Calculated properties

## cubic perovskite cesium cadmium chloride
PET-OMAD-S (machine-learned potential) results
cell volume per atom: 28.2 Å³ per atom
experimental value: volume = 28.12 Å³/atom (diffraction)

## W₃MoS₈ in P6̄m2
rVV10 results
mass per unit volume: 6.729 g/cc
average nearest-neighbour interatomic distance: 2.439 Å
unit-cell parameter a: 3.214 Å
c-axis lattice parameter: 24.93 Å
S-site bond length averaged over the 3 nearest neighbours: 2.439 Å

## Cd₂Zn₃SeTe₄ in R3m
r2SCAN results
unit-cell parameter a: 4.383 Å
c-axis lattice parameter: 53.93 Å
mass per unit volume: 5.608 g/cc
average nearest-neighbour interatomic distance: 2.651 Å
shortest Cd nearest-neighbour distance: 2.645 Å
largest Cd–ligand distance in the first coordination shell: 2.837 Å

## CdBe3Se2Te2 in Pm
PBEsol results
effective mass of electrons: 0.18 m_e

## Mg3Hg2ZnTe6 in P3m1
HSE06 results
theoretical minimum direct band gap: 1.217 eV

## NiCu in Pmmn, ε_biax = +0.75% in the (001) plane
MEAM (force field) results
cell volume per atom: 11.5 Å³ per atom

## Mg₂PCl in R3m
PBE results
remark: doubtful: the gap is so narrow that the bands may be inverted
hole eff. mass (directional harmonic avg.): 0.345 m_e

## Al4PAsSb2 in Cm, +2% biaxial strain in the (100) plane
PBEsol results
unit-cell parameter a: 13.68 Å
unit cell dimension b: 4.231 Å
c-axis lattice parameter: 7.325 Å
mass per unit volume: 3.642 g/cc
average nearest-neighbour interatomic distance: 2.490 Å
shortest As nearest-neighbour distance: 2.464 Å

## Mg₂SnSiN₄ in I4̄, ε_biax = +4.5% in the (001) plane
HSE06@PBE results
theoretical minimum direct band gap: 3.447 eV

## GaAlNAs in P3m1
PBE results
cell volume per atom: 17.1 Å³ per atom

## WMoS₄ in P6̄m2, under an applied pressure of 1.5 GPa
HSE06 results
theoretical bandgap energy: 1.24 eV
experimental value: WMoS4 (alloy, P63/mmc) at ambient pressure: band gap = 1.4 eV (photoluminescence at ambient conditions)

## BaSrHfZrO₆ in P2/m, under an applied pressure of 2 GPa
SCAN results
theoretical bandgap energy: 3.91 eV

## MgZn2SeTe2 in P3m1
HSE06 results
theoretical minimum direct band gap: 1.468 eV

## TiMoN₂ in P3m1
PBE results
cell volume per atom: 12.0 Å³ per atom

## AuO2 in Fmmm, +1.5% biaxial strain in the (001) plane
LAK results
DOS within ~0.2 eV of EF: 0.783 states/eV per atom
average electron speed at the Fermi level: 2.507 10⁵ m/s

## TiIn in P4/mmm, +0.75% [100] uniaxial strain
LAK results
theoretical bandgap energy: 0.00 eV